Computed values

HSE06 hybrid DFT gives Ba<sub>2</sub>C<sub>2</sub>Br (space group C2/c, #15) (at the lattice parameters of Ba<sub>2</sub>C<sub>2</sub>I) a density of states N(E) averaged over approximately E<sub>F</sub> ± 0.2 eV of 0.410 states/eV per atom.

In the lab, CClN (Pmmn) shows a highest zone-centre phonon of 2210 cm⁻¹ (polycrystal, 78 K, Raman). DFT-LDA gives CClN (space group Imm2) (remark: without LO-TO splitting) a highest-frequency Γ mode without LO–TO splitting of 2237 cm^-1.

r2SCAN meta-GGA gives Cd<sub>2</sub>As<sub>3</sub>I (space group C2/c, #15) (ε<sub>biax</sub> = -1% in the (010) plane) an electron effective mass m* of 0.27 m0.

As measured, SiS2 (Ibam) has a formation enthalpy of -250 kJ/mol (298 K, thermochemical tables). r2SCAN+D3(BJ) predicts that CdI2-type SiS2 (space group P-3m1) has a formation energy per atom of -0.7 eV per atom.

MACE-MPA-0 (machine-learned potential) gives Ir2Ni2GeSi (space group P4mm) a formation energy per atom of -0.3 eV per atom.

DFT (PBEsol) predicts that CoNi<sub>3</sub>Cu<sub>4</sub> (space group P-4m2, #115) has a density of states N(E) averaged over approximately E<sub>F</sub> ± 0.2 eV of 1.124 states/eV per atom, a DOS spin polarization near E<sub>F</sub> of -64.91 %, a max. atomic spin moment m<sub>s</sub> of 1.569 μB, an E<sub>MAE</sub> (easy axis > 0) of -0.026 meV per atom, a magnetocrystalline anisotropy constant K (K > 0 for an easy axis) of -0.390 MJ/m³ and a m<sub>L</sub> (most magnetic element) of 0.105 μB.

DFT (PBEsol) predicts that Sr<sub>2</sub>Ca<sub>2</sub>SiGe (space group Imma, #74) (remark: doubtful: the gap is so narrow that the bands may be inverted) has an electron effective mass m* of 0.35 m0.

DFT (PBEsol) predicts that MgTi4Ag2Zn (space group R-3m) has a total magnetic moment per atom of 0.3 Bohr magnetons per atom.

PET-OMAD-S (machine-learned potential) predicts that Cd<sub>2</sub>Hg<sub>2</sub>SeTe<sub>3</sub> (space group Fmm2, #42) has a G<sub>Hill</sub> of 12.32 GPa, a VRH Young's modulus of 33.74 GPa, a Poisson's ratio (Voigt–Reuss–Hill average) of 0.369, a longitudinal sound velocity v<sub>l</sub> (polycrystalline) of 2.937 km/s, a transverse wave speed c<sub>T</sub> in a polycrystalline solid of 1.339 km/s and an elastic Debye temperature θ<sub>D</sub> of 140.3 K.

r2SCAN meta-GGA predicts that TaRuCu<sub>4</sub> (space group F-43m, #216) has an incompressibility of 222 GPa.

OFR2 predicts that RuCo2Ni (space group Cm) (+4.5% biaxial strain in the (010) plane) has a density of states N(E) averaged over approximately E<sub>F</sub> ± 0.2 eV of 1.279 states/eV per atom, an average electron speed at the Fermi level of 2.587 10⁵ m/s, a DOS spin polarization near E<sub>F</sub> of -35.30 % and a max. atomic spin moment m<sub>s</sub> of 1.773 μB.

DFT-LDA predicts that C<sub>10</sub>H<sub>6</sub>Ga<sub>2</sub>F<sub>4</sub>N<sub>4</sub> (space group C2/m, #12) has a theoretical energy band gap of 3.8 eV.